First-principles data

Crystal & Symmetry & System & Method & Remark & Result & measured \\
\hline
Ba4La2Ti3Nb2O18 & R-3m & - & HSE06 & - & computed least direct gap 3.88 eV; computed band gap with spin-orbit coupling 3.87 eV; density 6.27 g/cm³; energy above competing phases 30 meV/atom & - \\
Ga₄P₃Sb & Pmn2₁, orthorhombic & - & r2SCAN+rVV10 & - & bulk modulus 79 GPa & - \\
GeS (germanium(II) sulfide) & P2₁3, cubic & - & r2SCAN+rVV10 & - & shear modulus 13 GPa; Young's modulus 34 GPa & - \\
hexagonal gadolinium sesquioxide & P3̄m1, trigonal & face: (0 0 1) & r2SCAN+rVV10, with faces that a learned potential relaxed and DFT didn't & - & formation energy of a 5 nm particle, from slabs that a learned potential relaxed and DFT didn't -3.637 eV per atom & - \\
AgC₈CdLi₂ & P6̄m2, hexagonal & - & r2SCAN & - & volume 12.3 Å³/atom & - \\
V2O5 & P4/n & - & r2SCAN+U & - & density 3.41 g/cm³ & V2O5 (shcherbinaite, Pmmn): density 3.36 g/cm³ (synthetic) \\
Co₈O₉ & P3m1, trigonal & - & r2SCAN+U & - & largest atomic moment 2.47 μB; magnetisation 0.00 T; lead of parallel spins over the best other order -52.3 meV per magnetic atom & - \\
BaHf₂S₆Sn & Pmc2₁, orthorhombic & - & r2SCAN+rVV10 & - & density 5.63 g/cm³; energy above competing phases 12 meV/atom; cohesive energy 5.47 eV/atom & - \\
C₇Hf₇O₂Sr₂ & I4/mmm, tetragonal & - & r2SCAN & - & density 10.55 g/cm³; energy above competing phases 123 meV/atom; cohesive energy 7.33 eV/atom; states at Fermi level 0.09 per eV per atom & - \\
O₆RhTiV & P4̄2₁m, tetragonal & - & r2SCAN & - & volume 10.3 Å³/atom & - \\
VW4Ge2Si & I4/mcm & (100) surface & r2SCAN & - & surface energy 2.08 J/m2 & - \\
PtBi & Pmma & - & optB86b-vdW & - & net moment 0.00 μB/atom & - \\
Sr2MgTeO6 & I4/m & ion: Mn2+ & r2SCAN+U, scaled to measurement & - & energy of Mn²⁺'s emission from r2SCAN+U 1.99 eV & - \\
Ba₈GdO₂₄TaTi₅Zr & Cm, monoclinic & - & r2SCAN & - & computed band gap 2.78 eV & - \\
Ti2GaN & Cmcm & (001) surface & r2SCAN & - & surface energy 1.51 J/m2 & - \\
AlN₃Y₂ & C2/c, monoclinic & - & r2SCAN & - & shear modulus 81 GPa; Young's modulus 207 GPa & - \\
CoN₄V₃ & P6₃/mmc, hexagonal & - & r2SCAN & - & volume 8.5 Å³/atom & - \\
AsAu₃S₃ & R3c, rhombohedral & - & r2SCAN & - & net moment 0.00 μB/atom & - \\
GeNi₂V₅ & Pmm2, orthorhombic & - & r2SCAN & - & net moment 0.00 μB/atom & - \\
Ca₃Ni₁₃Sr & R3m, rhombohedral & - & r2SCAN & - & volume 14.8 Å³/atom & - \\
ThSiC2 & Pbca & - & HSE06 & - & computed band gap 1.18 eV & - \\
N₃Pr₂Ti & C2/c, monoclinic & - & r2SCAN & - & energy of formation -1.59 eV/atom & - \\
AlCuMg₃S₅ & R3m, rhombohedral & - & HSE06 & - & computed least direct gap 1.28 eV & - \\
Ge₃Nb₅ & I4/mcm, tetragonal & - & r2SCAN & - & density 8.50 g/cm³; energy above competing phases 13 meV/atom; cohesive energy 6.02 eV/atom; states at Fermi level 0.45 per eV per atom & density 8.55 g/cm³ (W5Si3 type, X-ray density) \\
N₂SiSr & P2₁/c, monoclinic & - & r2SCAN & - & density 4.33 g/cm³; energy above competing phases -90 meV/atom; cohesive energy 5.40 eV/atom & - \\
CuO₃ScSeSr₂ & P4/nmm, tetragonal & - & r2SCAN & - & shear modulus 46 GPa; Young's modulus 117 GPa & - \\
La₂O₅Sn & Pnma, orthorhombic & - & r2SCAN & - & net moment 0.00 μB/atom & - \\
L21 MnRu₂Sn & - & - & r2SCAN & - & shear modulus 109 GPa; Young's modulus 277 GPa & - \\
Cu3Au-type MgPt₃ & - & (2 2 1)-oriented surface & PBEsol & - & surface energy 1.95 J/m2 & - \\
Ag₈Ba₃S₁₆Si₄Sr & P222, orthorhombic & - & r2SCAN+rVV10 & - & energy of formation -1.06 eV/atom & - \\
La (lanthanum metal) & P6/mmm, hexagonal & - & r2SCAN+rVV10 & - & computed band gap 0.00 eV & La (Fm-3m): band gap 0 eV (a metal, no gap) \\
Ba₃₅GdGe₁₆O₄ & Pm, monoclinic & - & r2SCANh & the magnetic order is undecided & largest atomic moment 7.24 μB; magnetisation 0.05 T & - \\